Simulation summary

compound	space group	theory	result	measured
K3O(NO2)	I4cm	r²SCAN	bulk modulus 25 GPa	-
RbCeAuS$_3$	Cmcm	r2SCAN+rVV10	electron mass (along a) 15 m_e	-
CsRbAgP	Ama2	r2SCAN+rVV10	energy above hull 9 meV/atom; cohesive energy 2.50 eV/atom; density 4.59 g/cm³	-
Gd$_2$PdPt$_3$Sn$_2$	P3m1	r²SCAN	sizes of spin moments (with spin-orbit coupling, Gd) 7.06 μB; net spin moment (with spin-orbit coupling) 14.54 μB per formula unit	-
Ca2AtBr3	R-3m	r2SCAN+rVV10	distance to the next valence band 0.02 eV	-
C$_8$H$_6$CrO$_4$	P-1	r2SCAN+rVV10	elastic constant (C45) -1.7 GPa; elastic constant (C46) 1.7 GPa; elastic constant (C56) -1.0 GPa	-
MoCrNiIr	Pmmm	r²SCAN	magnetisation 0.21 T; spin polarisation at Fermi level -12 %	-
TaVGaC	P-3m1	r²SCAN	mean Bader basin volume (Ta) 13.6 Å³; mean Bader basin volume (V) 9.6 Å³; mean Bader basin volume (Ga) 18.2 Å³; mean Bader basin volume (C) 10.8 Å³	-
Nb2Fe5SiB2	P4/mbm	r²SCAN	electrons per atom (filled shells, B 2p) 2.7; band centre from the Fermi level (filled shells, B 2p) -4.38 eV	-
Ca$_4$BiO(PO$_4$)$_3$	P2$_1$/m	r2SCAN with spin–orbit coupling	valence spin splitting 0.00 meV; valence spin splitting coefficient α 0.00 eV Å; conduction spin splitting 0.00 meV; conduction spin splitting coefficient α 0.00 eV Å	-
Ba$_2$MnTeO$_6$	Fm-3m	HSE	sizes of the largest moments within atomic spheres (Mn) 4.24 μB	ordered moment = 4.34 μB (for Mn, 2.1 K, neutron powder diffraction)
MgRuB$_4$	Pbam	r²SCAN	electrons per atom (filled shells, Ru 4d) 7.1; band centre from the Fermi level (filled shells, Ru 4d) -3.49 eV; electrons per atom (filled shells, B 2p) 2.7; band centre from the Fermi level (filled shells, B 2p) -4.79 eV	-
KMnMo2O8	P-1	r2SCAN+U	electron density of states mass 11 m_e; effective density of conduction states at 300 K 9.5e+20 per cm³; distance to the next conduction band of its spin 1.32 eV; hole mass 5.2 m_e; hole density of states mass 5.7 m_e; effective density of valence states at 300 K 3.4e+20 per cm³	-
CaCoO$_3$	C2/c	r2SCAN+U	quadrupole coupling size (Co) 102 MHz; highest NQR line (Co) 21.9 MHz	-
LiFeP	P4/nmm	r²SCAN	interband ε2 (0.5 eV) 9.0; interband ε2 (0.75 eV) 8.2; interband ε2 (1 eV) 11; interband ε2 (1.25 eV) 17; interband ε2 (1.5 eV) 19; interband ε2 (2 eV) 15	-
TiRh$_2$Cd	P4/mmm	r²SCAN	mean Bader basin volume (Ti) 9.0 Å³; mean Bader basin volume (Rh) 18.5 Å³; mean Bader basin volume (Cd) 15.8 Å³	-
Rb$_3$B$_6$O$_{10}$Cl	R3m	r2SCAN with spin–orbit coupling	valence spin splitting 16 meV; valence spin splitting coefficient α 0.13 eV Å; conduction spin splitting 0.00 meV	-
Sr$_3$O$_2$(AsO$_4$)	Cmc2$_1$	r2SCAN shifted to the HSE06 gap	calculated onset above band gap 0.00 eV; onset of direct absorption at 10 per μm 2.37 eV; direct absorption at 589 nm 0.00 per μm; efficiency of an ideal solar cell 0.5 μm thick by direct absorption 13.9 %	-
Mg$_2$InWO$_6$	P1	HSE	calculated least direct gap 1.42 eV	-
Pb3Ga2I8	C2/m	r2SCAN+rVV10	electrons per atom (filled shells, I 5p) 5.2; band centre from the valence band top (filled shells, I 5p) -1.78 eV	-
YMg$_5$Pd$_2$	Immm	r²SCAN	width of hyperbolic range 0.00 eV; mean interband ε2 from 800 to 2500 nm 42	-
Sc$_6$FeCo$_5$	Immm	r²SCAN	states at the Fermi level per eV per atom of its element (Sc 3d) 0.25; states at the Fermi level per eV per atom of its element (Fe 3d) 0.31; states at the Fermi level per eV per atom of its element (Co 3d) 0.13	-
Ni2PtAu	P4/nmm	r²SCAN	sizes of spin moments (with spin-orbit coupling, Ni) 0.79 μB; sizes of spin moments (with spin-orbit coupling, Pt) 0.32 μB; net spin moment (with spin-orbit coupling) 1.75 μB per formula unit	-
Ag2FeNpO6	C2/m	r2SCAN+U	mean electron effective mass 16.00 m_e	-
GaCrF$_5$	Immm	HSE	sizes of the largest moments within atomic spheres (Cr) 3.12 μB	-
Sr$_3$CuAg	C2/m	r²SCAN	nearest neighbours (Cu–Cu) 2.44 Å; nearest neighbours (Ag–Ag) 2.96 Å; nearest neighbours (Sr–Cu) 3.00 Å; nearest neighbours (Sr–Ag) 3.28 Å	-
Nd$_2$Co$_2$Al	Immm	r²SCAN	unscreened plasma energy of free electrons 3.36 eV; least unscreened plasma energy over polarisations 2.67 eV; lowest plasmon 13.27 eV; plasmonic quality −ε1/ε2 at 633 nm 0.18; sunlight absorbed by an opaque piece 41 %; daylight through a 10 nm film 23 %	-
CsPb$_2$NpCl$_8$	P-1	r2SCAN+U	energy above hull 81 meV/atom; density 4.29 g/cm³	-
Co$_2$Fe$_3$Sb(PO$_4$)$_6$	P1	r2SCAN+U	bulk modulus 143 GPa	-
AgMn$_2$GeTe$_4$	I-42m	HSE	calculated band gap 0.05 eV	-
CsFeTiSe$_3$	P2$_1$/m	r2SCAN+rVV10	nearest neighbours (Fe–Se) 2.40 Å; nearest neighbours (Ti–Se) 2.53 Å; nearest neighbours (Cs–Se) 3.51 Å	-
ordered PdIn$_{0.25}$Al$_{0.75}$	R3	r²SCAN	mean interband ε2 from 800 to 2500 nm 34	-